Computed values

Al4GeO8 (#12), (001) face, 15.1 Å thin film by PBE0@PBE → theoretical E_gap 4.63 eV
wurtzite InSb (#186), (11-20) face, 4.6 Å thin film by PBEsol → theoretical E_gap 1.32 eV; vs experiment: bulk InSb (sphalerite, F-43m): band gap 0.17 eV (300 K, direct)
Bi4S4ICl3 (Pm) by r2SCAN+D3(BJ) → theoretical E_gap 1.96 eV
ordered Ta0.5Nb0.5N (#7) by RPBE → theoretical E_gap 0.48 eV
ordered Mg0.25Hg0.75S (#156) by PBEsol (remark: doubtful: the gap is so narrow that the bands may be crossed or inverted) → theoretical E_gap 0.07 eV
wurtzite InP (#186), (10-10) face, 10.8 Å thin film by PBEsol → theoretical E_gap 1.03 eV; vs experiment: InP (P63mc): band gap 1.42 eV (nanostructure, 300 K, photoluminescence)
β-Si3N4 (#176) by revPBE → theoretical E_gap 4.17 eV; vs experiment: Si3N4 (amorphous): band gap 5.0 eV (approximate value)
ordered Sn0.25Si0.75 (#51), (001) face, film thickness: 11.4 Å, termination: H by revPBE → theoretical E_gap 0.00 eV
KCl, (001) face, 15.6 Å thin film by PBE0@PBE → theoretical E_gap 7.05 eV; vs experiment: bulk KCl (NaCl structure, Fm-3m): band gap 8.48 eV
chalcopyrite LiInSe2 (I-42d), (110) surface, 4.2 Å film by HSE06@PBE → theoretical E_gap 3.12 eV; vs experiment: bulk LiInSe2 (orthorhombic, Pna21): band gap 2.86 eV (direct)
Ga2AlAsSb2 (#156), (11-20) face, 8.5 Å thin film by SCAN → theoretical E_gap 0.94 eV
Cs2CdF4 (#139), (001) face, 7.4 Å thin film by HSE06 → theoretical E_gap 5.74 eV